Q: What does optB88-vdW give for Pd2Au (space group Cmcm)?
A: The volume is 16.3 Å^3/atom.

Task: estimate the CHGNet 0.3.0 (machine-learned potential) result for IrAg (space group Cmmm).
Answer: volume 16.2 Å^3/atom

Task: estimate the GGA-PBEsol result for CdHg2Zn3S6 (space group Cm).
Answer: volume 22.1 Å^3/atom

Q: What does GGA-PBEsol give for K2AgAs (space group P63/mmc)?
A: The volume is 28.0 Å^3/atom.
Experimentally, K2AgAs (C2221) has a volume of 29.86 Å³/atom (diffraction).

Q: What does PBE+D4 give for ordered Cd0.5Zn0.5O (space group P3m1)?
A: The volume is 14.3 Å^3/atom.

Task: estimate the MACE-MPA-0 (machine-learned potential) result for LuYAu6 (space group R-3m).
Answer: volume 20.2 Å^3/atom

Task: estimate the AM05 result for zirconium mononitride (ZrN) (space group Fm-3m) (at 9 GPa).
Answer: volume 11.5 Å^3/atom
Experimentally, ZrN (Fm-3m) at ambient pressure has a volume of 11.99 Å³/atom (diffraction).

Q: What does r²SCAN+SOC give for ordered Zr0.75Hf0.25O2 (space group P4/mmm) (at 6 GPa)?
A: The volume is 10.7 Å^3/atom.

Task: estimate the PBE+D3(BJ) result for antimony(III) sulfide (Sb2S3) (space group R-3m).
Answer: volume 23.6 Å^3/atom
Experimentally, Sb2S3 (Pnma) has a volume of 24.22 Å³/atom (128 K, diffraction).

Q: What does GGA-PBEsol give for Y3BiO4Se2 (space group Amm2) (-1% biaxial strain in the (010) plane)?
A: The volume is 17.1 Å^3/atom.

Q: What does PW91 give for NbCo2Al (space group P4/mmm)?
A: The volume is 13.2 Å^3/atom.

Task: estimate the PBE+D3(BJ) result for TiSn3S7Se (space group P3m1) (-2.4% uniaxial strain along [1-100]).
Answer: volume 21.8 Å^3/atom

Task: estimate the GGA-PBEsol result for zinc-blende ZnS (space group F-43m) (-1% biaxial strain in the (001) plane).
Answer: volume 19.1 Å^3/atom
As measured, unstrained ZnS (F-43m) has a volume of 19.78 Å³/atom (diffraction).

Task: estimate the GGA-PBE result for Ta2NbPO10 (space group Pm).
Answer: volume 13.4 Å^3/atom

Task: estimate the GGA-PBE result for ScIn2GaO6 (space group R3).
Answer: volume 12.1 Å^3/atom

Q: What does GGA-PBE give for IrPtO4 (space group Cmmm) (+2% uniaxial strain along [100])?
A: The volume is 11.3 Å^3/atom.